DFT results

1. Mg6CdO7 in R-3m, #166: MACE-MPA-0 (machine-learned potential) (remark: without LO-TO splitting) highest Γ-point phonon frequency 593 cm^-1
2. cubic perovskite BaMoO3 in Pm-3m: MACE-MPA-0 (machine-learned potential) (remark: without LO-TO splitting) highest Γ-point phonon frequency 435 cm^-1
3. PtAu in P4/mmm, #123: PET-OMAD-S (machine-learned potential) (remark: without LO-TO splitting) highest Γ-point phonon frequency 176 cm^-1
4. ZnSnSSe in P3m1, #156: DFT-LDA (remark: without LO-TO splitting) highest Γ-point phonon frequency 333 cm^-1
5. HfTa5C6 in P-3m1, #164: PET-OMAD-S (machine-learned potential) (remark: without LO-TO splitting) highest Γ-point phonon frequency 700 cm^-1
6. TeSiO4 in Cmmm: SevenNet-0 (machine-learned potential) (remark: without LO-TO splitting) highest Γ-point phonon frequency 734 cm^-1
7. alpha-quartz SiO2 in P3121, #152, -1% (0001) biaxial strain: GGA-PBE (remark: without LO-TO splitting) highest Γ-point phonon frequency 1134 cm^-1; vs experimental value: unstrained SiO2 (P3221): highest zone-centre phonon = 1157 cm⁻¹ (1.5 K, infrared reflectivity fit)
8. MnNi4 in R-3m, #166: MEAM (force field) (remark: without LO-TO splitting) highest Γ-point phonon frequency 296 cm^-1
9. cinnabar (HgS), -1% (0001) biaxial strain: PBE+D3(BJ) (remark: without LO-TO splitting) highest Γ-point phonon frequency 320 cm^-1; vs experimental value: unstrained HgS (P3121): highest zone-centre phonon = 342 cm⁻¹ (Raman and infrared spectroscopy)
10. Hf3Ta3Al2C4 in P3m1: MACE-MPA-0 (machine-learned potential) (remark: without LO-TO splitting) highest Γ-point phonon frequency 592 cm^-1
11. W3TaGeSi7 in Cm, #8: PET-OMat-S (machine-learned potential) (remark: without LO-TO splitting) highest Γ-point phonon frequency 413 cm^-1
12. Na2MgSi2O6 in R-3: MACE-MPA-0 (machine-learned potential) (remark: without LO-TO splitting) highest Γ-point phonon frequency 1020 cm^-1
13. hexagonal InN, +0.75% (10-10) biaxial strain: PET-OMat-S (machine-learned potential) (remark: without LO-TO splitting) highest Γ-point phonon frequency 527 cm^-1; vs experimental value: InN (F-43m): highest zone-centre phonon = 457 cm⁻¹ (film, Raman scattering)
14. Sn4S5Se3 in P3m1, #156: MACE-MPA-0+D3(BJ) (machine-learned potential) (remark: without LO-TO splitting) highest Γ-point phonon frequency 337 cm^-1
15. VSe2, sheet, +1% biaxial strain in its plane: GGA-PBE (remark: without LO-TO splitting) highest Γ-point phonon frequency 333 cm^-1
16. ZrSnS4 in P-3m1, #164: PBE+D3(BJ) (remark: without LO-TO splitting) highest Γ-point phonon frequency 352 cm^-1
17. IrAl2 in P4/mmm: GGA-PBEsol (remark: without LO-TO splitting) highest Γ-point phonon frequency 380 cm^-1
18. PbAlAsSe in P4/mmm, #123: GGA-PBE (remark: without LO-TO splitting) highest Γ-point phonon frequency 176 cm^-1
19. wurtzite InAs, (0001)-plane biaxial strain: -4.5%, cell clamped out of plane: PET-OMAD-S (machine-learned potential) (remark: without LO-TO splitting) highest Γ-point phonon frequency 238 cm^-1; vs experimental value: InAs (P63mc): highest zone-centre phonon = 217.2 cm⁻¹ (nanostructure, 78 K, Raman scattering)
20. Ba3Ti2SnO9 in Amm2: MACE-MPA-0 (machine-learned potential) (remark: without LO-TO splitting) highest Γ-point phonon frequency 707 cm^-1
21. Sb2STe2 in R3m, #160: PET-MAD-S 1.6+D3(BJ) (machine-learned potential) (remark: without LO-TO splitting) highest Γ-point phonon frequency 234 cm^-1
22. Hf2Cd in I4/mmm, #139: GGA-PBE (remark: without LO-TO splitting) highest Γ-point phonon frequency 145 cm^-1
23. CaY6Li in P-6m2, #187: PET-OMAD-S (machine-learned potential) (remark: without LO-TO splitting) highest Γ-point phonon frequency 264 cm^-1
24. ZrNb3Si4 in Pm, #6: PET-MAD-S 1.6 (machine-learned potential) (remark: without LO-TO splitting) highest Γ-point phonon frequency 450 cm^-1
25. MoReS4, nanosheet, biaxial strain ε∥ = +1.6%: r2SCAN meta-GGA (remark: without LO-TO splitting) highest Γ-point phonon frequency 428 cm^-1
26. MoS2, nanosheet: GGA-PBEsol (remark: without LO-TO splitting) highest Γ-point phonon frequency 472 cm^-1
27. Al3PAs2 in P3m1, #156, +1.5% (0001) biaxial strain: GGA-PBEsol (remark: without LO-TO splitting) highest Γ-point phonon frequency 421 cm^-1
28. ZnHgTe2 in R3m: PET-OMAD-S (machine-learned potential) (remark: without LO-TO splitting) highest Γ-point phonon frequency 174 cm^-1
29. zinc-blende SiC: DFT-LDA (remark: without LO-TO splitting) highest Γ-point phonon frequency 798 cm^-1; vs experimental value: highest zone-centre phonon = 797.5 cm⁻¹ (3C (zinc blende), 292 K, FTIR reflectance)
30. SrAl2ZrO6 in I-42m: rigid-ion Morse (force field) (remark: without LO-TO splitting) highest Γ-point phonon frequency 886 cm^-1
31. LaIrSi3 in I4mm, #107, (110)-plane biaxial strain: -2.25%, cell clamped out of plane: MACE-MPA-0 (machine-learned potential) (remark: without LO-TO splitting) highest Γ-point phonon frequency 401 cm^-1
32. alpha-Ta2C in P-3m1, #164, +1.2% (0001) biaxial strain: DFT-LDA (remark: without LO-TO splitting) highest Γ-point phonon frequency 668 cm^-1